First-principles data

Ca6Pd2SbAu3 in Immm
functional: HSE06
volume: 24 A^3/atom

B2 CoGa in Pm-3m
functional: LAK
volume: 12 A^3/atom
observed: volume = 11.98 Å³/atom (diffraction)

Ba2BiTaO6 in R-3, +1% biaxial strain in the (10-10) plane
functional: PET-OMat-S (machine-learned potential)
volume: 16 A^3/atom

K2LiYI6 in R3
functional: PBEsol
volume: 39 A^3/atom

Au3Ag4 in Immm
functional: PBEsol
volume: 17 A^3/atom

WPtAgAl in F-43m
functional: BLYP
volume: 17 A^3/atom

Ge2Si in P3m1, -2.25% biaxial strain in the (0001) plane
functional: LDA
volume: 21 A^3/atom

NiSi2P3 in Imm2, +2% uniaxial strain along [100]
functional: PBEsol
volume: 17 A^3/atom